Simulation summary

Formula & Symmetry & System & Method & Result & lab value \\
\hline
orthorhombic GeS & Pnma & sheet, 3 layers & optB88-vdW & electron affinity 3.74 eV & GeS (Pnma): electron affinity 4.11 eV (photoemission ionisation energy minus band gap) \\
titanium vanadium oxide (TiVO$_4$) & Cmmm & (010)-oriented surface, 9.7 Å thin film & LDA & work function 5.36 eV & - \\
BiTeCl & P6$_3$mc & - & SevenNet-l3i5+D3(BJ) (machine-learned potential) & energy of formation -0.64 eV per atom & formation enthalpy -165 kJ/mol (give or take 0.023, at 298 K, from vapour pressures) \\
B$_6$AsN$_5$ & P31m & - & PBEsol & Vickers hardness (empirical estimate) 42.61 GPa; longitudinal speed of sound in a polycrystal 12.82 km/s; transverse speed of sound in a polycrystal 8.248 km/s; elastic Debye temperature 1410 K & - \\
orthorhombic MgSiN2 & Pna21 & (100) surface, 5.3 Å film & PBE & surface energy 1.70 J/m² & - \\
LaIn$_3$ intermetallic & Pm$\bar{3}$m & (111)-oriented surface, 5.4 Å thin film & PET-OMAD-S (machine-learned potential) & surface energy 0.69 J/m² & - \\
SnGeTe2 & Cm & (010) surface, 6.4 Å film & HSE06@PBE & ionization potential 4.93 eV & - \\
lithium nickel oxide (LiNiO$_2$) & C2/m & - & PBE & calculated band gap 0.00 eV & LiNiO2 (R-3m): band gap 0.4 eV (powder) \\
zinc-blende CdTe (110) & - & 11.7 Å thin film & PBE & calculated smallest direct gap 1.256 eV & bulk CdTe (zinc blende, F-43m): band gap 1.5 eV \\
tantalum vanadium carbide (TaVC$_2$) & P4/mmm & (110)-oriented surface, 8.7 Å thin film & PBEsol & density of states within about 0.2 eV of the Fermi level 0.525 states/eV per atom & - \\
BiSbSeTe$_2$ & P2/m & two-dimensional structure, 1 ML & HSE06 & calculated smallest direct gap 1.385 eV & - \\
CdHg4Te5 & R3m & - & PBEsol & energy of formation -0.17 eV per atom & - \\